Simulation summary

With PW91, we obtain for antifluorite Na2S (space group Fm-3m) (-1.5% biaxial strain in the (110) plane) a cell volume per atom of 23.0 Å³/atom. Experimentally, unstrained Na2S (Fm-3m) has a volume of 23.39 Å³/atom (diffraction).
Calculations on AlB2-type B2Ti ((0001) in-plane biaxial strain of -4.5%) with DFT-PBEsol yield a cell volume per atom of 7.8 Å³/atom. Measurements on unstrained B2Ti (P6/mmm) find a volume of 8.55 Å³/atom (diffraction).